Computed values

## bismuth ruthenium iron oxide Bi2RuFeO6 (No. 146)
r2SCAN results
calculated band gap: 0.00 eV

## TaNBr (No. 65)
MS2 results
density of states within about 0.2 eV of the Fermi level: 0.425 states/eV per atom

## cubic GaMn3 (No. 225), spins ferromagnetic
MS2 results
density of states within about 0.4 eV of the Fermi level: 0.489 states/eV per atom
spin polarisation near the Fermi level: -86.36 %
largest spin moment on one atom: 1.702 μB
observed: GaMn3 (I4/mmm): ordered moment 2 μB (powder, for Mn, neutron diffraction)

## AlIn2AsSb2 (No. 156)
LDA results
lowest optical phonon at the zone centre (negative if imaginary): 35.79 cm⁻¹

## ordered Zr0.5Hf0.5Si (No. 59)
revPBE results
remark: doubtful: it includes the strain energy of another functional's geometry
formation energy: -0.49 eV per atom

## indium gallium zinc oxide (No. 160)
r2SCAN results
hole mass (harmonic mean over directions): 1.168 m_e

## titanium molybdenum carbide TiMoC2 (No. 123), on the lattice of TiZrC2
r2SCAN results
bulk modulus: 161 GPa

## Sc6NiTe2 (P-62m)
LDA results
volume: 20.2 Å³ per atom

## zirconium tantalum carbide ZrTa4C5 (No. 166), -2% biaxial strain in the (0001) plane
PBE results
lattice constant a: 3.131 Å
lattice constant c: 39.73 Å
density: 12.92 g/cm³
mean distance to the nearest neighbour: 2.229 Å
shortest distance from Zr to its first shell of neighbours: 2.306 Å
longest distance from Zr to its first shell of neighbours: 2.306 Å

## ordered Al0.75Ga0.25N (No. 221)
SCAN results
remark: doubtful; without LO-TO splitting
highest zone-center phonon: 745 cm⁻¹

## CuZr intermetallic (No. 8)
PW91 results
density of states within about 0.2 eV of the Fermi level: 1.023 states/eV per atom

## InGa2AlAs4 (Cm)
r2SCAN+rVV10 results
calculated band gap: 0.85 eV

## cubic caesium lead bromide (No. 221), +0.8% uniaxial strain along [111]
PBEsol results
electron effective mass: 0.19 electron masses

## zirconium tin nitride Zr3Sn3N8 (No. 166), on the lattice of Zr3Ge3N8
PBE results
calculated band gap: 1.86 eV

## cesium iron fluoride Cs3FeF6 (No. 225)
PBE+U results
magnetic moment: 0.50 μB per atom

## Pb3CdTeSe3 (No. 8)
PBEsol results
remark: doubtful
shear modulus (Hill average): 20.72 GPa
Young's modulus (Hill average): 52.21 GPa
Poisson's ratio (Hill average): 0.260
longitudinal speed of sound in a polycrystal: 2.881 km/s
transverse speed of sound in a polycrystal: 1.641 km/s
elastic Debye temperature: 175.5 K

## SnGe2O6 (C222), at 4 GPa
rigid-ion Morse (force field) results
volume: 18.5 Å³ per atom

## CuHFCl (No. 160), -1% biaxial strain in the (0001) plane
PET-MAD-S 1.6+D3(BJ) (machine-learned potential) results
energy relative to the unstrained cell: 1.079 meV/atom
mean in-plane stress, positive in tension: -0.993 GPa

## FeCoNi2 intermetallic (No. 25), -2% biaxial strain in the (001) plane
MEAM (force field) results
volume: 11.0 Å³ per atom

## L12 AuCu3 (Pm-3m)
r2SCAN+SOC results
calculated band gap: 0.00 eV
observed: band gap 0 eV (a metal, no gap)

## rocksalt titanium(IV) carbide, at 2.5 GPa
PBEsol results
density of states within about 0.2 eV of the Fermi level: 0.149 states/eV per atom
Drude plasma energy (mean over directions): 3.590 eV
resistivity times mean free path, ρλ (mean over directions): 23.79 10⁻¹⁶ Ω m²

## ordered In0.5Ga0.5AlO3 (No. 146), -1.2% biaxial strain in the (10-10) plane
PBEsol results
electron effective mass: 0.31 electron masses

## rocksalt aluminium nitride
PBEsol results
Poisson's ratio (Hill average): 0.167
longitudinal speed of sound in a polycrystal: 11.72 km/s
transverse speed of sound in a polycrystal: 7.409 km/s
elastic Debye temperature: 1200 K
observed: AlN (P63mc): Poisson's ratio 0.26; AlN (wurtzite, P63mc): longitudinal speed of sound 10127 m/s, or 10.127 km/s, transverse speed of sound 6333 m/s, Debye temperature 962 K (for T < 300 K)

## Ti4CN3 (No. 47), at 3 GPa
r2SCAN results
volume: 9.5 Å³ per atom

## rocksalt zirconium(IV) carbide
r2SCAN results
formation energy: -1.07 eV per atom
observed: formation enthalpy -45 kcal/mol (298 K)

## Si4GeC3 (No. 215), -2% biaxial strain in the (110) plane
SevenNet-0 (machine-learned potential) results
energy relative to the unstrained cell: 7.531 meV/atom
mean in-plane stress, positive in tension: -4.779 GPa

## hafnium tin oxide HfSn3O8 (No. 47), +4.5% biaxial strain in the (010) plane
PBEsol results
energy relative to the unstrained cell: 68.99 meV/atom
mean in-plane stress, positive in tension: 18.51 GPa

## ZrCuGa2 intermetallic (No. 129)
PET-MAD-S 1.6 (machine-learned potential) results
remark: without LO-TO splitting
highest zone-center phonon: 252 cm⁻¹

## ordered Sr0.5Ca0.5ZrO3 (No. 44)
PBE results
remark: doubtful
hole mass (harmonic mean over directions): 2.217 m_e

## barium aluminum tin oxide BaAl2SnO6 (No. 155)
PBEsol results
calculated band gap: 0.29 eV

## GaAl2Cr6MgAs3 (No. 187)
TPSS results
density of states within about 0.4 eV of the Fermi level: 0.678 states/eV per atom

## ordered MnP0.5As0.5 (No. 187)
PBE results
volume: 14.4 Å³ per atom